compound & symmetry & system & functional & remark & result & experimental value \\
\hline
Y$_{2}$Co$_{2}$O$_{7}$ (yttrium cobalt oxide) & Fd$\bar{3}$m & - & r2SCAN & - & density 5.73 g/cm³; energy relative to competing phases 21 meV/atom; cohesive energy 5.79 eV/atom & - \\
Co$_{3}$Ni$_{12}$Si$_{32}$ (cobalt nickel silicide) & Im$\bar{3}$m & nonmagnetic calculation & r2SCAN & - & density 4.84 g/cm³; cohesive energy 5.01 eV/atom; density of states at the Fermi level 0.242 per eV per atom & - \\
La-Cu-Al compound LaCu$_{2}$Al$_{5}$ & Immm & - & r2SCAN & - & bulk modulus 95 GPa & - \\
Sr2DyMoO6 & P21/c & - & HSE06 & - & formation energy -2.86 eV/atom & - \\
Ca-Cu-Zn compound CaCu$_{2}$Zn$_{9}$ & I4$_{1}$/amd & - & r2SCAN & - & formation energy -0.22 eV/atom & - \\
Ag$_{2}$BeSnS$_{4}$ (silver beryllium tin sulfide) & I$\bar{4}$ & - & HSE06 with spin-orbit coupling where it matters, averaged at 300 K, over all directions & - & average hole effective mass (HSE06) 1.21 mₑ & - \\
TiGeSi & C2/c & S at an interstitial site ($\mathrm{S_{i}}$) & r2SCAN & - & change in cell volume induced by one extra sulfur atom 21.7 Å^3; total magnetic moment of the cell with one extra S atom relative to the pristine cell 0.00 Bohr magnetons & - \\
ThZr2Co9 & R-3m & - & r2SCAN & - & magnetic moment per atom 0.86 μ_B/atom & - \\
Ca$_{2}$Ni$_{12}$As$_{7}$ (calcium nickel arsenide) & P$\bar{6}$ & (10$\bar{1}$0) facet & RPBE & on the NiAs side of (10−10), next to Ni & H$_{2}$ dissociation TS energy (RPBE) 0.32 eV & - \\
CrTi$_{3}$S$_{8}$ (chromium titanium sulfide) & R$\bar{3}$m & - & r2SCAN+rVV10 & the magnetic order is undecided & highest magnetic moment on any atom 2.48 Bohr magnetons; J$_{s}$ 0.00 T; spin polarization ratio at the Fermi energy (absolute value) 0.00 %; energy advantage of parallel spin alignment over the best alternative arrangement -1 meV per magnetic atom & - \\
Hf$_{2}$BeB$_{3}$ (hafnium beryllium boride) & Pmm2 & - & r2SCAN & - & density 10.49 g/cm³; energy relative to competing phases 4 meV/atom; cohesive energy 6.73 eV/atom; density of states at the Fermi level 0.22 per eV per atom & - \\
NbIBr$_{3}$ & Immm & - & r2SCAN+rVV10 & - & density 4.93 g/cm³; energy relative to competing phases 4 meV/atom; cohesive energy 3.48 eV/atom & - \\
BaRh$_{3}$As$_{2}$ (barium rhodium arsenide) & C2/m & - & r2SCAN & - & magnetic moment per atom 0.00 μ_B/atom & - \\
MgHgSn2P4 & I-4 & interstitial Li & a hydrogen-like model (on r2SCAN+rVV10's band mass) & a hydrogen-like estimate & donor level below the CBM (DD-RSH-CAM) 0.01 eV; DD-RSH-CAM energy separation between the deepest defect level and the nearer of the VBM and CBM 0.01 eV & - \\
TiV$_{15}$O$_{24}$ (titanium vanadium oxide) & P1 & - & r2SCAN+U & the magnetic order is undecided & magnetic moment per atom 0.12 μ_B/atom & - \\
Sm$_{3}$BiO$_{6}$ (samarium bismuth oxide) & R$\bar{3}$ & - & HSE06 & 4f levels left out & computed electronic band gap 3.83 eV & - \\
MgCd$_{2}$Te$_{2}$S & Imm2 & - & the study of doping limits (r2SCAN+rVV10, against HSE06's band edges) & - & n-type doping limit below the CBM -0.18 eV; E$_{F}$ − E$_{V}$ at the p-type doping limit -0.36 eV & - \\
hexagonal YGaO$_{3}$ & P6$_{3}$cm & - & G0W0 with the Bethe-Salpeter equation (from r2SCAN) & - & computed E$_{g}$^opt (G0W0+BSE) 5.03 eV; lowest direct exciton energy (G0W0+BSE) 5.03 eV; computed exciton binding energy E$_{b}$ accounted for in the optical band gap 0.34 eV & - \\
strontium phosphide & C2/m & - & r2SCAN+rVV10 & - & mean atomic volume 32.2 Å³/atom & - \\
V72Ge23AsN24 & Fmm2 & - & r2SCAN & - & formation energy -0.81 eV/atom & - \\
Cs2Mn2C12O12·2H2O & P21/c & - & r2SCAN & - & equilibrium crystal shape (ECS) flatness 1.422; Wulff area fraction of the main facet family 34 %; average surface energy of the equilibrium crystal shape 0.34 J m-2 & - \\
Mg8Hg8Zn16Se31S & Cm & - & HSEsol & - & magnetic moment per atom 0.00 μ_B/atom & - \\
calcium metasilicate & P2$_{1}$/c & - & r2SCAN+rVV10 & - & mean atomic volume 12.1 Å³/atom & CaSiO3 (P-1): volume 12.18 Å³/atom (diffraction) \\
Ba$_{2}$Cu$_{2}$HfS$_{5}$ (barium copper hafnium sulfide) & C2/m & - & r2SCAN & - & r2SCAN high-frequency relative permittivity 7.09 & - \\
AgZn$_{2}$InS$_{4}$ (silver zinc indium sulfide) & I$\bar{4}$ & - & HSE06 & - & computed direct band gap 2.14 eV; computed band gap with SOC 2.13 eV & Ag0.5In0.5ZnS2 (alloy): optical gap 1.95 eV (solid solution of ZnS and AgInS2) \\
Ti$_{4}$CN$_{2}$ & Cmcm & - & r2SCAN & - & magnetic moment per atom 0.00 μ_B/atom & - \\
YBO3 & Cmcm & (110) surface & band alignment in G0W0 (on r2SCAN's bands) & - & ionization energy (G0W0) 8.06 eV; E$_{vac}$ − E$_{CBM}$ (G_0W_0) -0.19 eV & - \\
indium(III) chloride & Cmcm & - & r2SCAN & - & density 3.09 g/cm³; energy relative to competing phases 96 meV/atom; cohesive energy 2.88 eV/atom & InCl3 (C2/m): density 3.46 g/cm³ (298 K), cohesive energy 2.92 eV per atom (heats of formation) \\
PrInS$_{2}$ (praseodymium indium sulfide) & R$\bar{3}$m & - & r2SCAN+rVV10 & 4f levels left out & computed electronic band gap 1.12 eV & - \\
Zn$_{8}$HfGe$_{7}$Te$_{8}$O$_{48}$ & P312 & - & r2SCANh & - & mean atomic volume 10.8 Å³/atom & - \\
Mg-Pd-In compound MgPdIn$_{3}$ & P2$_{1}$/c & (10$\bar{1}$) facet & r2SCAN+rVV10 & - & surface energy per unit area 0.80 J m-2 & - \\
LiZn$_{2}$GaSe$_{4}$ (lithium zinc gallium selenide) & I$\bar{4}$2m & - & r2SCAN+rVV10 & - & mean atomic volume 22.6 Å³/atom & - \\